Computed values

Formula & Space group & Case & experimental value & Method & Remark & Result \\
\hline
lanthanum tantalate & Cmc21 & +4.5% [100]/[010] shear strain & - & PBEsol & - & energy difference ΔE with respect to the unstrained lattice 4.582 meV/atom; shearing stress (τ) 2.410 GPa \\
indium phosphide & - & -1.5% uniaxial deformation along [110] & - & PBEsol & - & energy difference ΔE with respect to the unstrained lattice 1.619 meV/atom; uniaxial stress σ (positive in tension) -1.351 GPa \\
TaWMo2Se8 & P3m1 & - & - & PBE+D3(BJ) & - & formation energy from the elements -0.67 eV/atom \\
CoAgSnSb & Pmn21 & - & - & AM05 & doubtful: it includes the strain energy of another functional's geometry & formation energy from the elements 0.10 eV/atom \\
ordered Ge0.25Si0.75 & P2/m & (001) plane strained biaxially by +0.8% & - & PBEsol & - & energy difference ΔE with respect to the unstrained lattice 1.508 meV/atom; avg. in-plane stress (+ = tension) 1.512 GPa \\
Ti4TaC2N3 & R3m & - & - & LDA & - & formation energy from the elements -1.78 eV/atom \\
Na3VAs2Cl2 & Fmm2 & external pressure of 0.5 GPa & - & vdW-DF-cx & - & hole eff. mass (directional harmonic avg.) 0.408 m_0 \\
ZrWMnOs & I-4m2 & - & - & PBE & - & density of states within about 0.4 eV of the Fermi energy 0.831 states/eV per atom; maximum site-projected spin moment 1.174 Bohr magnetons \\
Ca2MgPbGe2 & P-4m2 & P-4m2 chemical order, 33% hetero-pairs & - & MACE-MPA-0 (machine-learned potential) & - & atomic volume 28.1 Å³ per atom \\
coloradoite (mercury telluride) & - & - & volume 33.70 Å³/atom (diffraction) & PBEsol+D3(BJ) & - & atomic volume 34.3 Å³ per atom \\
IrNiC & Fdd2 & - & - & PBE & - & formation energy from the elements 0.41 eV/atom \\
wurtzite gallium antimonide & - & - & GaSb (F-43m): density 5.6137 g/cm³ (single crystal, 298 K) & PBEsol & - & mass density 5.569 g cm⁻³; mean NN distance 2.644 Å; lattice parameter a 4.309 Å; c lattice constant 7.102 Å; mean Sb-site bond distance (CN = 4) 2.647 Å \\